compound; symmetry; theory; remark; energy of formation [eV per atom]; lab value
Mg2SnS3; P-3m1; LDA; -; -1.19; -
SrRhZnAl2; I4mm, tetragonal; r²SCAN-L; -; -0.51; -
W3Rh2Pt; P4/mmm, tetragonal; HSE06; -; -0.22; -
K2GaF5; P4/mmm, tetragonal; SG4; -; -2.72; -
TiZnSb; P4/nmm, tetragonal; PBEsol; -; -0.18; -
Sc4S3O4; Amm2, orthorhombic; MACE-MPA-0+D3(BJ) (machine-learned potential); -; -2.94; -
Hf2SnN; R-3m, rhombohedral; rSCAN; doubtful: it includes the strain energy of another functional's geometry; -1.09; -
TiMo2SiC4; P3m1, trigonal; HSE06; doubtful: it includes the strain energy of another functional's geometry; 0.18; -
V4NbC4; I4/m, tetragonal; r²SCAN+SOC; -; -0.64; -
Cu3PSSe3; Cm, monoclinic; HSE06; -; -0.30; -
Nb3Ge; Pm-3m, cubic; LDA; doubtful: it includes the strain energy of another functional's geometry; -0.21; -
Cs2BaSrCl6; P4/m, tetragonal; PET-OMat-S+D3(BJ) (machine-learned potential); -; -2.58; -
MoRhCu2; P4/mmm; PET-MAD-S 1.6 (machine-learned potential); -; 0.24; -
V4GaGe; P4/mmm, tetragonal; r²SCAN; -; -0.30; -
VCdBr4; C2/m, monoclinic; rVV10; -; -1.11; -
In4AlNSb4; R3m, rhombohedral; rMS-RPBEl; doubtful: it includes the strain energy of another functional's geometry; 0.22; -
Ti2MoAu; Fm-3m, cubic; r²SCAN+SOC; -; -0.34; -
BeZnSnPbP4; I-4; PET-OMat-S (machine-learned potential); -; -0.13; -
GePbSi2C3Sn; Cm, monoclinic; r²SCAN+SOC; -; 0.60; -
Ni6SiAs; P4/mmm, tetragonal; r²SCAN; -; -0.28; -
Sr3AsBr3; Pm-3m; r²SCAN+SOC; -; -2.19; -
Rh3Si; P4/mmm; PBEsol; -; -0.42; -
Ag3AuSe2; R32, rhombohedral; LDA; doubtful: it includes the strain energy of another functional's geometry; 0.09; Ag3AuSe2 (I4132): formation enthalpy = -77 kJ/mol (at 298 K, by galvanic cell measurements)
HfTeSe; C2/m, monoclinic; HSE06+D3(BJ); doubtful: it includes the strain energy of another functional's geometry; -1.24; -
Ge2PtSe6; C2/m; LDA; doubtful: it includes the strain energy of another functional's geometry; -0.27; -
Sc3CoAl3Si2; P-62m; HSE06; -; -0.74; -
BaNi2Si2O7; I4/mmm, tetragonal; r²SCAN+rVV10; not the ground state; -2.21; -
HfMoSn; I4mm; LDA; -; -0.22; -
Rb2PdSeS; C2/m; SCAN+rVV10; -; -1.07; -
RhCu3Ag; Cm, monoclinic; PBEsol; -; 0.13; -
MgB2Se4; I4/m; PBEsol; -; -0.36; -
LuSbO4; C2/m, monoclinic; optB88-vdW; doubtful: it includes the strain energy of another functional's geometry; -2.49; -